Computed values

FeSb2O4 (P42/mbc) / r2SCANh / spin moment per Fe atom: 3.45 μ_B; vs measured: ordered moment 3.8 μB (for Fe, 4.2 K)
alpha-WB (I41/amd, tetragonal) / r2SCAN+D4 / average volume per atom: 10.3 Å³/atom; vs measured: volume 10.27 Å³/atom (diffraction)